Simulation summary

PET-OMat-S (machine-learned potential) run on Ta2WB2 in P4/mbm finished: modulus of rigidity (Hill average) = 195.3 GPa, VRH Young's modulus = 477.4 GPa, C11 = 555.7 GPa, C12 = 134.2 GPa, C13 = 182.3 GPa, C33 = 472.6 GPa
PET-OMat-S+D3(BJ) (machine-learned potential) run on Sn2PtSe4S2 in C2/m (remark: doubtful: it relaxed to a cell whose proportions differ from the given one's by over 8%) finished: modulus of rigidity (Hill average) = 25.34 GPa, VRH Young's modulus = 63.53 GPa, highest zone-center phonon frequency of the computed cell = 304.6 cm⁻¹, Poisson's ratio (Hill) = 0.254
DFT-PBEsol run on CdGePAs in I212121, orthorhombic finished: modulus of rigidity (Hill average) = 32.90 GPa, VRH Young's modulus = 84.98 GPa, Poisson's ratio (Hill) = 0.291, v_L (polycrystal) = 4.664 km/s, polycrystalline transverse sound velocity = 2.531 km/s, Debye temperature from elastic constants = 293.5 K
SevenNet-0 (machine-learned potential) run on CsRbNaYCl6 in F-43m finished: modulus of rigidity (Hill average) = 8.47 GPa, VRH Young's modulus = 22.05 GPa, highest zone-center phonon frequency of the computed cell = 273.2 cm⁻¹, Poisson's ratio (Hill) = 0.301, v_L (polycrystal) = 3.252 km/s, polycrystalline transverse sound velocity = 1.735 km/s
Stillinger-Weber (force field) run on Cd7ZnHg2S4Se6 in Cm, monoclinic finished: modulus of rigidity (Hill average) = 31.63 GPa, VRH Young's modulus = 80.54 GPa, highest zone-center phonon frequency of the computed cell = 405.9 cm⁻¹, mixing energy relative to HgZn4S2Se3 and HgCd4S2Se3 in the R3m structure = 3.497 meV per atom, Poisson's ratio (Hill) = 0.273, v_L (polycrystal) = 4.141 km/s
MACE-MPA-0 (machine-learned potential) run on Zn2Zr4ON in Amm2, orthorhombic finished: modulus of rigidity (Hill average) = 72.83 GPa, VRH Young's modulus = 188.3 GPa, highest zone-center phonon frequency of the computed cell = 493.1 cm⁻¹, mixing energy relative to Zr2ZnO and Zr2ZnN in the Cmcm structure = -3.696 meV per atom, Poisson's ratio (Hill) = 0.293, v_L (polycrystal) = 5.993 km/s
r²SCAN+D3(BJ) run on GaGeTe3 in P-31m, trigonal finished: modulus of rigidity (Hill average) = 14.62 GPa, VRH Young's modulus = 37.37 GPa, C11 = 86.22 GPa, C12 = 32.69 GPa, C13 = 8.31 GPa, C33 = 28.78 GPa
hybrid DFT (HSE06) run on barium zirconium oxide in I4/mcm, tetragonal (remark: doubtful: two programs disagree under PBEsol) finished: modulus of rigidity (Hill average) = 97.53 GPa, VRH Young's modulus = 243.3 GPa, C44 = 86.72 GPa, Poisson's ratio (Hill) = 0.247, v_L (polycrystal) = 6.825 km/s, polycrystalline transverse sound velocity = 3.955 km/s [measured: BaZrO3 (Pm-3m): shear modulus 97.2 GPa (polycrystal, 96% dense, 298 K), Young's modulus 240.5 GPa (polycrystal, 96% dense, 298 K), Poisson's ratio 0.237 (polycrystal, 96% dense, 298 K)]
MACE-MPA-0 (machine-learned potential) run on Zn2Ba2SeS3 in Pm, monoclinic finished: modulus of rigidity (Hill average) = 10.57 GPa, VRH Young's modulus = 27.26 GPa, highest zone-center phonon frequency of the computed cell = 263.8 cm⁻¹, mixing energy relative to BaZnSe2 and BaZnS2 in the P42/m structure = 0.903 meV per atom, Poisson's ratio (Hill) = 0.290, v_L (polycrystal) = 3.180 km/s
PET-OMAD-S (machine-learned potential) run on Cd3ZnPt4La3 in Cm, monoclinic finished: modulus of rigidity (Hill average) = 14.93 GPa, VRH Young's modulus = 42.43 GPa, highest zone-center phonon frequency of the computed cell = 173.5 cm⁻¹, mixing energy relative to La3Pt4Zn4 and La3Pt4Cd4 in the Immm structure = 3.369 meV per atom, Poisson's ratio (Hill) = 0.421, v_L (polycrystal) = 3.159 km/s
PET-OMat-S (machine-learned potential) run on Mn2IrPtSn2 in P-4m2 finished: modulus of rigidity (Hill average) = 23.46 GPa, VRH Young's modulus = 65.65 GPa, mixing energy relative to MnPtSn and MnIrSn in the F-43m structure = 4.583 meV per atom, Poisson's ratio (Hill) = 0.399, v_L (polycrystal) = 3.682 km/s, polycrystalline transverse sound velocity = 1.507 km/s
DFT-PBEsol run on silver thioaluminate in P3m1, trigonal finished: modulus of rigidity (Hill average) = 35.62 GPa, VRH Young's modulus = 94.20 GPa, C11 = 135.1 GPa, C12 = 52.61 GPa, C13 = 58.96 GPa, C33 = 197.0 GPa
MACE-MPA-0 (machine-learned potential) run on Cu2Ag2Co3 in I4mm, tetragonal finished: modulus of rigidity (Hill average) = 49.12 GPa, VRH Young's modulus = 130.1 GPa, C11 = 209.3 GPa, C12 = 62.25 GPa, C13 = 107.3 GPa, C33 = 140.2 GPa
LC-ωPBE run on Li4Ba2SrCaBi4 in C2/m finished: modulus of rigidity (Hill average) = 26.67 GPa, VRH Young's modulus = 63.63 GPa, highest zone-center phonon frequency of the computed cell = 381.9 cm⁻¹, mixing energy relative to Li2BaSrBi2 and Li2BaCaBi2 in the P-3m1 structure = 6.678 meV per atom, Poisson's ratio (Hill) = 0.193, v_L (polycrystal) = 3.438 km/s
PET-MAD-S 1.6 (machine-learned potential) run on Al3Ag2CuY3 in P-62m, hexagonal finished: modulus of rigidity (Hill average) = 41.53 GPa, VRH Young's modulus = 105.3 GPa, C11 = 120.1 GPa, C12 = 39.04 GPa, C13 = 63.00 GPa, C33 = 113.3 GPa
PET-OMAD-S (machine-learned potential) run on Hg4Cd3ZnTe8 in Cm, monoclinic finished: modulus of rigidity (Hill average) = 13.07 GPa, VRH Young's modulus = 35.44 GPa, highest zone-center phonon frequency of the computed cell = 171.7 cm⁻¹, mixing energy relative to CdHgTe2 and ZnHgTe2 in the P3m1 structure = 0.861 meV per atom, Poisson's ratio (Hill) = 0.355, v_L (polycrystal) = 2.912 km/s
SevenNet-0 (machine-learned potential) run on AgPS in Pnma, orthorhombic finished: modulus of rigidity (Hill average) = 7.85 GPa, VRH Young's modulus = 21.93 GPa, Poisson's ratio (Hill) = 0.397, v_L (polycrystal) = 3.263 km/s, polycrystalline transverse sound velocity = 1.347 km/s, Debye temperature from elastic constants = 162.3 K
MACE-MPA-0 (machine-learned potential) run on rock-salt lead monoselenide finished: modulus of rigidity (Hill average) = 22.02 GPa, VRH Young's modulus = 56.55 GPa, C11 = 97.29 GPa, C12 = 16.83 GPa, C44 = 14.36 GPa, Poisson's ratio (Hill) = 0.284 [measured: shear modulus 25.3 GPa (rock salt, ultrasonic sound velocity), Young's modulus 66.9 GPa (clausthalite), C11 123.7 GPa (rock salt, 298 K), C12 19.3 GPa (300 K), C44 16.42 GPa (rock salt, 195.8 K), Poisson's ratio 0.28]
SevenNet-0 (machine-learned potential) run on CrIr3 in P63/mmc finished: modulus of rigidity (Hill average) = 76.83 GPa, VRH Young's modulus = 212.6 GPa, C11 = 408.3 GPa, C12 = 254.0 GPa, C13 = 238.4 GPa, C33 = 457.6 GPa
HSE06+D3(BJ) run on aluminium monotelluride in C2/m, monoclinic finished: modulus of rigidity (Hill average) = 19.76 GPa, VRH Young's modulus = 48.92 GPa, Poisson's ratio (Hill) = 0.238
DFT-PBEsol run on zirconium orthogermanate in P4/nbm, tetragonal finished: modulus of rigidity (Hill average) = 76.34 GPa, VRH Young's modulus = 206.5 GPa, highest zone-center phonon frequency of the computed cell = 778.4 cm⁻¹, Poisson's ratio (Hill) = 0.353, v_L (polycrystal) = 7.387 km/s, polycrystalline transverse sound velocity = 3.524 km/s
EAM (force field) run on Au5Co in P4/mmm, tetragonal finished: modulus of rigidity (Hill average) = 33.75 GPa, VRH Young's modulus = 95.03 GPa, C11 = 229.4 GPa, C12 = 132.1 GPa, C13 = 159.8 GPa, C33 = 186.4 GPa
SevenNet-0 (machine-learned potential) run on Au4Cd2Mg2Ba3 in Imm2, orthorhombic finished: modulus of rigidity (Hill average) = 11.75 GPa, VRH Young's modulus = 31.87 GPa, highest zone-center phonon frequency of the computed cell = 183.6 cm⁻¹, mixing energy relative to Ba3Mg4Au4 and Ba3Cd4Au4 in the Immm structure = -9.181 meV per atom, Poisson's ratio (Hill) = 0.356, v_L (polycrystal) = 2.585 km/s
DFT-PBEsol run on Zr3GeO8 in P-43m, cubic finished: modulus of rigidity (Hill average) = 96.44 GPa, VRH Young's modulus = 254.3 GPa, highest zone-center phonon frequency of the computed cell = 727.5 cm⁻¹, Poisson's ratio (Hill) = 0.318, v_L (polycrystal) = 7.684 km/s, polycrystalline transverse sound velocity = 3.967 km/s
PET-OMat-S (machine-learned potential) run on BiAsS3 in Pnma, orthorhombic finished: modulus of rigidity (Hill average) = 8.17 GPa, VRH Young's modulus = 21.28 GPa, Poisson's ratio (Hill) = 0.303, v_L (polycrystal) = 2.407 km/s, polycrystalline transverse sound velocity = 1.280 km/s, Debye temperature from elastic constants = 145.0 K
PET-OMat-S (machine-learned potential) run on Ba4Si2Te5S3 in P1, triclinic finished: modulus of rigidity (Hill average) = 10.75 GPa, VRH Young's modulus = 27.80 GPa, highest zone-center phonon frequency of the computed cell = 499.4 cm⁻¹, mixing energy relative to Ba2SiS4 and Ba2SiTe4 in the Ama2 structure = -14.22 meV per atom, Poisson's ratio (Hill) = 0.293, v_L (polycrystal) = 2.906 km/s
MACE-MPA-0 (machine-learned potential) run on Bi2AsSe in R-3m, rhombohedral (remark: doubtful: it relaxed to a cell whose proportions differ from the given one's by over 8%) finished: modulus of rigidity (Hill average) = 17.98 GPa, VRH Young's modulus = 48.86 GPa, C11 = 84.09 GPa, C12 = 41.62 GPa, C13 = 51.91 GPa, C33 = 63.22 GPa
EAM (force field) run on Ag6Pt5 in C2/m, monoclinic finished: modulus of rigidity (Hill average) = 49.67 GPa, VRH Young's modulus = 135.8 GPa, Poisson's ratio (Hill) = 0.367, v_L (polycrystal) = 3.862 km/s, polycrystalline transverse sound velocity = 1.768 km/s, Debye temperature from elastic constants = 238.3 K
MACE-MPA-0 (machine-learned potential) run on Hf5Mn4Ru in P4/mmm finished: modulus of rigidity (Hill average) = 81.88 GPa, VRH Young's modulus = 205.5 GPa, C11 = 273.0 GPa, C12 = 75.55 GPa, C13 = 74.64 GPa, C33 = 263.8 GPa
PET-MAD-S 1.6 (machine-learned potential) run on PtPd3Lu4Si4 in C2, monoclinic finished: modulus of rigidity (Hill average) = 35.40 GPa, VRH Young's modulus = 96.17 GPa, highest zone-center phonon frequency of the computed cell = 362.0 cm⁻¹, mixing energy relative to LuPtSi and LuPdSi in the I41md structure = 0.311 meV per atom, Poisson's ratio (Hill) = 0.358, v_L (polycrystal) = 4.069 km/s
DFT-PBEsol run on HMgOF in Pmn21, orthorhombic finished: modulus of rigidity (Hill average) = 55.67 GPa, VRH Young's modulus = 140.4 GPa, Poisson's ratio (Hill) = 0.261, v_L (polycrystal) = 7.728 km/s, polycrystalline transverse sound velocity = 4.396 km/s, Debye temperature from elastic constants = 707.6 K
PET-OMat-S (machine-learned potential) run on SrNiAl2 in R3m finished: modulus of rigidity (Hill average) = 30.13 GPa, VRH Young's modulus = 76.37 GPa, C11 = 135.1 GPa, C12 = 40.74 GPa, C13 = 23.17 GPa, C33 = 74.43 GPa